| Crystal | Symmetry | System | Functional | Result | observed |
|---|---|---|---|---|---|
| Si1 Te1 Zr1 | P4/nmm, no. 129 | uniaxially strained by -3% along [110] | DFT-HSE06 | computed electronic band gap 0.0 eV | - |
| chalcopyrite ZnSnAs₂ | I4̄2d, no. 122 | under 6 GPa pressure | DFT-PBEsol | volume 23 Å³ per atom | ZnSnAs2 (I-42d) at ambient pressure: volume = 25.04 Å³/atom (diffraction) |
| Pt1 S4 Zr1 | C2/m, no. 12 | - | SCAN | orientationally averaged effective hole mass (harmonic average) 0.840 m₀ | - |
| Ge7 Se8 Sn1 | Cm, no. 8 | - | r2SCAN+rVV10 | minimum first-shell coordination distance d_min of Se 2.542 Å; longest center-to-vertex distance in the Se coordination polyhedron 2.769 Å | - |